Calculated properties

HSE gives an antimony substitutional on selenium (SbSe) in Mo2SSeTe2 [P1] (1-in-6 replacement) a calculated widest gap near the Fermi level of 0.857 eV and a calculated gap between filled and empty levels of 0.000 eV.
r2SCAN+D3(BJ) gives MgCd2Sn3O6 [P1] a calculated widest gap near the Fermi level of 1.975 eV and a calculated gap between filled and empty levels of 1.975 eV.
GW (G0W0 from r2SCAN) predicts that SrGe2 [Pnma] has a calculated widest gap near the Fermi level of 0.947 eV and a calculated gap between filled and empty levels of 0.947 eV.
HSE gives a silicon substitutional on antimony (SiSb) (site 4 of 4) in In3AlSb4 [R3m] (1-in-16 replacement) a calculated widest gap near the Fermi level of 0.682 eV and a calculated gap between filled and empty levels of 0.000 eV.
HSE gives rhombohedral perovskite potassium metaniobate a calculated widest gap near the Fermi level of 3.684 eV and a calculated gap between filled and empty levels of 3.684 eV.
HSE gives neutral interstitial antimony (Sb_{i}) in Ga3AlAs2Sb2 [Pm] (32-atom host supercell) a calculated widest gap near the Fermi level of 0.358 eV and a calculated gap between filled and empty levels of 0.000 eV.
RS-DDH predicts that neutral interstitial oxygen (O_{i}) in monazite-type anhydrous calcium sulfate (24-atom host supercell) has a calculated widest gap near the Fermi level of 9.462 eV and a calculated gap between filled and empty levels of 9.462 eV.
HSE predicts that Al substituting for Zn in ZnTiNb2O8 [P2] (1 in 4) has a calculated widest gap near the Fermi level of 3.721 eV, a calculated gap between filled and empty levels of 0.000 eV, a net spin moment of the cell of 1 μB and a largest spin moment on one atom of 0.200 μB.
PBE0 gives a neutral Li interstitial in PbRuTeO6 [P312] (27-atom cell) (remark: doubtful) a calculated widest gap near the Fermi level of 1.201 eV and a calculated gap between filled and empty levels of 0.000 eV.
AM05 gives a bismuth substitutional on selenium (BiSe) (site 4 of 6) in TeSe3O [P1] (1-in-18 replacement) a calculated widest gap near the Fermi level of 0.609 eV and a calculated gap between filled and empty levels of 0.000 eV.
HISS gives KCdCO3F [P-6c2] a calculated widest gap near the Fermi level of 5.918 eV and a calculated gap between filled and empty levels of 5.918 eV. When KCdCO3F (P-6m2) is measured, the optical gap is 5.46 eV (powder, UV-vis diffuse reflectance).
HSE gives neutral interstitial arsenic (As_{i}) in In6GaAs6Sb [P1] (28-atom host supercell) a calculated widest gap near the Fermi level of 0.304 eV and a calculated gap between filled and empty levels of 0.000 eV.